Compound	Symmetry	Case	Method	Remark	Result	lab value
Sr2SnMnO6	P4/mmm	-	PBE	not the ground state	formation enthalpy -2.19 eV per atom	-
ScTaSbP	P-6m2	+2.4% uniaxial strain along [0001], other dimensions held	PBEsol	-	average DOS within approximately ±0.4 eV of the Fermi level 0.453 states/eV per atom; strain energy 6.138 meV atom⁻¹; uniaxial stress (+ tensile, − compressive) 4.007 GPa	-
Sr2HfNbO6	P4/mmm, no. 123	+0.75% uniaxial strain parallel to [110]	LDA	-	average lateral strain -0.140 %	-
Co2TaO4	Imma, no. 74	-	HSE03	-	computed energy band gap 0.00 eV	-
ordered Ga0.5Al0.5N	P3m1, no. 156	-1% uniaxial strain parallel to [0001]	HSE06@PBE	-	computed energy band gap 4.16 eV	-
Fe3CoPt3	Cm, no. 8	-	PBEsol	-	mass density 14.78 g/cm³; average nearest-neighbor distance ⟨d_NN⟩ 2.563 angstrom; cell length a 8.383 angstrom; lattice constant b 3.718 angstrom; unit-cell parameter c 5.916 angstrom; conventional unit cell angle β 98.38 degrees	-
CuGaO2	P3m1, no. 156	-	PBE	-	net magnetization 0.05 μB per atom	-
ordered In0.5Sc0.25Al0.25N	R3m, no. 160	+1% (0001) biaxial strain, out-of-plane dimension fixed	PBEsol	-	strain energy 3.261 meV atom⁻¹; half-trace of the in-plane stress tensor (compression negative) 4.872 GPa	-
ordered Sc0.5Al0.5N	C2/m, no. 12	-	PET-OMAD-S (machine-learned potential)	-	volume per atom 9.8 Å^3/atom	-
Ga3P2Sb	I-4m2, no. 119	lattice parameters set to Ga3As2Sb values	PBEsol	-	isotropic shear modulus μ (Hill approximation) 38.68 GPa; polycrystalline Young's modulus (Hill) 90.86 GPa; C11 103.2 GPa; C12 9.98 GPa; C13 27.00 GPa; C33 84.63 GPa	-
WHfS2Se2	P3m1, no. 156	-	r²SCAN+D3(BJ)	-	volume per atom 21.2 Å^3/atom	-
KCuVN2	P-4m2, no. 115	-	PBEsol	-	average DOS within approximately ±0.2 eV of the Fermi level 0.418 states/eV per atom; electron spin polarization in an energy window around E_F 34.79 %; maximum local spin moment 0.813 μ_B	-
Ti3Mo3C4Si2	P3m1	-	SevenNet-l3i5 (machine-learned potential)	-	C44 78.13 GPa; Hill-averaged Poisson ratio 0.338; longitudinal acoustic velocity (polycrystalline average) 7.194 km s⁻¹; S-wave velocity of the polycrystalline material 3.561 km s⁻¹; Debye temperature from elastic constants 518.6 K	-
FePtPdNi	Pmmm, no. 47	(010) plane strained biaxially by -2.4%	EAM (force field)	-	volume per atom 12.7 Å^3/atom	-
LaLuAl2O6	P-3m1	at 12 GPa	mBJ	-	hole effective mass m_h* harmonically averaged over directions 4.164 m_e	-
TaSn3S7Se	P3m1, no. 156	-	rev-vdW-DF2	-	formation enthalpy -0.61 eV per atom	-
rock-salt AlSb	Fm-3m	-	PBEsol	-	volume per atom 23.0 Å^3/atom	AlSb (F-43m): volume = 28.86 Å³/atom (diffraction)
NbTi2MoS8	P-6m2, no. 187	-0.8% uniaxial strain parallel to [11-20]	PBE+D3(BJ)	-	unit-cell parameter c 23.55 angstrom; mass density 4.164 g/cm³; average nearest-neighbor distance ⟨d_NN⟩ 2.422 angstrom; d_min(Nb–first shell) 2.452 angstrom; longest center-to-vertex distance in the Nb coordination polyhedron 2.458 angstrom; average lateral strain 0.218 %	-
Sc2GeSiO7	Cm, no. 8	(001) plane strained biaxially by +3%	PBEsol	-	strain energy 12.00 meV atom⁻¹; half-trace of the in-plane stress tensor (compression negative) 5.570 GPa	-
NbSiC2	P3m1, no. 156	-	PET-OMAD-S (machine-learned potential)	-	C44 29.88 GPa; Hill-averaged Poisson ratio 0.349; longitudinal acoustic velocity (polycrystalline average) 7.590 km s⁻¹; S-wave velocity of the polycrystalline material 3.658 km s⁻¹; Debye temperature from elastic constants 532.2 K	-
HgBe7S6Te2	P3m1, no. 156	-	SevenNet-0 (machine-learned potential)	-	bulk modulus B 64 GPa	-
TiCoGa5	P4/mmm, no. 123	[001] axis strained by +2%, remaining dimensions unchanged	rev-vdW-DF2	-	average DOS within approximately ±0.2 eV of the Fermi level 0.417 states/eV per atom; strain energy 2.912 meV atom⁻¹; uniaxial stress (+ tensile, − compressive) 3.438 GPa	-
MnFe2	C2/m	-1.6% biaxial strain in the (010) plane	PBEsol	-	net magnetization 0.00 μB per atom	-
Ag3Pd3Sn2	Pm, no. 6	-	SevenNet-0 (machine-learned potential)	-	volume per atom 17.9 Å^3/atom	-